First-principles data

compound  symmetry  system  theory  remark  volume [Å³ per atom]  measured
Tl3AsS3  R3m  -1% biaxial strain in the (11-20) plane  PET-OMat-S (machine-learned potential)  -  28.9  unstrained Tl3AsS3 (R3m): volume = 26.41 Å³/atom (diffraction)
ZnS  Fm-3m  at 12 gigapascals  PBE  -  15.1  ZnS (P63mc) at ambient pressure: volume = 19.81 Å³/atom (diffraction)
Mg3ZnO4  Pm-3m  -  PBEsol  -  9.4  -
FeAg₂GeO₄  Pc  -  PBE+U  -  14.7  -
NbVO₄  I-4m2  ↑↓↑↓ spin stacking of (110) planes  PBEsol  -  11.7  -
Si  Ia-3  -  PBEsol  -  18.0  volume = 18.26 Å³/atom (diffraction)
TaZr2GeO8  P-4m2  -  MACE-MPA-0 (machine-learned potential)  -  11.2  -
Ga₂PN  P-4m2  -  LDA  -  15.0  -
c-BAs  -  -  r²SCAN  -  13.7  volume = 13.63 Å³/atom (diffraction)
GaAlSb2  P-4m2  -  PBEsol  -  28.9  -
TaO₂F  P4₂/mmc  -  PBE  -  15.4  -
TiGe₃O₈  C2/m  -  PBE  -  10.0  -
WNbS₂Se₂  P3m1  -  GFN1-xTB (tight binding)  -  17.3  -
GaB₅As₆  Pmm2  -2% [001] uniaxial strain  GFN1-xTB (tight binding)  -  14.5  -
SnZrS₃Se  P3m1  -  r²SCAN+D3(BJ)  -  23.7  -
ordered Sn₀.₅Ge₀.₅O₂  P2/c  (001) biaxial strain, ε = -2%  rigid-ion Morse (force field)  -  10.3  -
ordered InSe₀.₂₅S₀.₇₅  P-3m1  (0001) biaxial strain, ε = +1%  PBE+D3(BJ)  -  27.4  -
Ca3Ag3PAs2  P-6  -  r²SCAN+D3(BJ)-ATM  -  20.5  -
VLaO₃  Pnma  ↑↓↑↓ spin stacking of (110) planes  PBE  -  12.1  VLaO3 (Pnma): volume = 12.11 Å³/atom (diffraction)
MnLi₂Si₂O₆  C2/c  -  PBE+U  -  12.4  -
B-phase VO₂  -  (100) biaxial strain, ε = +1%  PBE  -  11.5  unstrained VO2 (C2/m): volume = 11.42 Å³/atom (diffraction)
MnCdTe₂  P-3m1  -  SevenNet-l3i5 (machine-learned potential)  not the ground state  26.5  -
Sn5MgO6  P4mm  -  PBE+D3(BJ)  -  17.3  -
CuPt₂Co  R-3m  -  PBEsol  -  13.2  -
Bi₂Pd₃O₂  R-3m  -  SevenNet-l3i5 (machine-learned potential)  -  19.0  -
AlGa₅In₂N₈  Cm  -  GFN1-xTB (tight binding)  -  13.8  -
ordered HgS₀.₅Te₀.₅  P3m1  -  r²SCAN  -  30.7  -
ordered Si₀.₅Ge₀.₅  Cm  (001) biaxial strain, ε = -1.6%  PBE  -  21.5  -
MnCoNi  P3m1  -3% biaxial strain in the (0001) plane  MACE-MPA-0 (machine-learned potential)  -  10.5  -
wurtzite InSb  -  (0001) biaxial strain, ε = -2%  AM05  -  34.4  unstrained InSb (F-43m): volume = 33.98 Å³/atom (diffraction)
face-centered cubic Rh  -  -  GFN1-xTB (tight binding)  -  14.2  volume = 13.75 Å³/atom (diffraction)
TiO2  P6222  -  PBE  -  20.1  TiO2 (P42/mnm): volume = 10.39 Å³/atom (diffraction)